[PBEsol] ZnHg4Se2Te3 [I-4m2] (remark: without LO-TO splitting): top zone-centre optical mode = 179 1/cm
[PBEsol] SrAg2Ga [R-3m] (remark: without LO-TO splitting): top zone-centre optical mode = 172 1/cm
[AM05] W [P6/mmm] (remark: without LO-TO splitting): top zone-centre optical mode = 176 1/cm
[PBEsol] ZnSiO3 ilmenite, -2.25% uniaxial strain along [1-100], other dimensions held (remark: without LO-TO splitting): top zone-centre optical mode = 794 1/cm
[PET-MAD-S 1.6 (machine-learned potential)] Au2InScSe3S [P1] (remark: without LO-TO splitting): top zone-centre optical mode = 336 1/cm
[optB88-vdW] CN [Pnnm], +1% uniaxial strain along [010] (remark: without LO-TO splitting): top zone-centre optical mode = 1299 1/cm; vs expt.: unstrained CN (Pbca): highest zone-centre phonon = 2340 cm⁻¹ (20 K, Raman spectroscopy)
[r2SCAN] sodium thallium indium chloride (Na2TlInCl4) [P2/m], on the lattice of Na2TlInBr4 (remark: without LO-TO splitting): top zone-centre optical mode = 143 1/cm
[PBEsol] Hf2Ta3NbC6 [P-3m1] (remark: without LO-TO splitting): top zone-centre optical mode = 702 1/cm
[PBEsol] Si7C [Pmm2], -2.4% uniaxial strain along [010] (remark: without LO-TO splitting): top zone-centre optical mode = 714 1/cm
[r2SCAN+D3(BJ)-ATM] scandium cadmium bismuth oxide (ScCd2BiO6) [R3] (remark: without LO-TO splitting): top zone-centre optical mode = 661 1/cm
[MACE-MPA-0 (machine-learned potential)] tantalum oxide (Ta6O) [C2/m], at 15 GPa (remark: without LO-TO splitting): top zone-centre optical mode = 579 1/cm
[PBEsol] Co-Ni-Ga compound CoNi2Ga [P4/mmm] (remark: without LO-TO splitting): top zone-centre optical mode = 286 1/cm
[r2SCAN] Hf2GaO [R3m] (remark: without LO-TO splitting): top zone-centre optical mode = 444 1/cm
[r2SCAN] RbReCl6 [R-3], -0.5% biaxial strain in the (10-10) plane (remark: without LO-TO splitting): top zone-centre optical mode = 373 1/cm
[SG4] MgZr2Ge [P4/mmm] (remark: without LO-TO splitting): top zone-centre optical mode = 320 1/cm
[HSE06] In2Al2N3As [Cmm2], on the lattice of Ga2Al2N3As (remark: without LO-TO splitting): top zone-centre optical mode = 737 1/cm
[HSE06] Cd3Pt4Zn [I4/mmm] (remark: without LO-TO splitting): top zone-centre optical mode = 187 1/cm
[PBEsol] Ca2MgSe3 [P-3m1], on the lattice of Ca2MgS3 (remark: without LO-TO splitting): top zone-centre optical mode = 325 1/cm
[r2SCAN] CdAl4Sb4S [R3m] (remark: without LO-TO splitting): top zone-centre optical mode = 437 1/cm
[PET-OMAD-S (machine-learned potential)] V-Pd-Ag compound VPd2Ag [P4/mmm] (remark: without LO-TO splitting): top zone-centre optical mode = 271 1/cm
[HSE06] ordered SrS0.2Se0.8 [I4/mmm], at 1 GPa (remark: without LO-TO splitting): top zone-centre optical mode = 238 1/cm
[HSE06] Sc-Pt-Zn compound ScPt2Zn [I4/mmm], -1.5% uniaxial strain along [100] (remark: without LO-TO splitting): top zone-centre optical mode = 276 1/cm
[PBEsol] sodium indium selenide (NaInSe2) [P-3m1], -3% biaxial strain in the (0001) plane, other dimensions held (remark: without LO-TO splitting): top zone-centre optical mode = 223 1/cm
[HSE06] ordered In0.5Ga0.5As0.5P0.5 [P-4m2], -1.5% uniaxial strain along [001] (remark: without LO-TO splitting): top zone-centre optical mode = 351 1/cm
[HSE06] Sr-Mg-Ag compound Sr2MgAg [P4mm] (remark: without LO-TO splitting): top zone-centre optical mode = 191 1/cm
[PBEsol] AuAlSe2O8 [C2/m] (remark: without LO-TO splitting): top zone-centre optical mode = 922 1/cm
[r2SCAN] GeS2 [I-42d], +1.5% biaxial strain in the (001) plane (remark: without LO-TO splitting): top zone-centre optical mode = 404 1/cm
[r2SCAN] Al2SnTe [I-42d] (remark: without LO-TO splitting): top zone-centre optical mode = 341 1/cm
[PET-OMat-S (machine-learned potential)] gadolinium boride (Gd2B) [R-3m] (remark: without LO-TO splitting): top zone-centre optical mode = 382 1/cm
[PBEsol] stannite Cu2ZnGeSe4 [I-42m], +5.4% shear strain between [001] and [100] (remark: without LO-TO splitting): top zone-centre optical mode = 262 1/cm
[SevenNet-0 (machine-learned potential)] Mg-Zr-Pt-Ag compound MgZrPtAg [F-43m] (remark: without LO-TO splitting): top zone-centre optical mode = 239 1/cm
[PBEsol] lithium bismuth sulfide (Li3BiS4) [I-42m] (remark: without LO-TO splitting): top zone-centre optical mode = 402 1/cm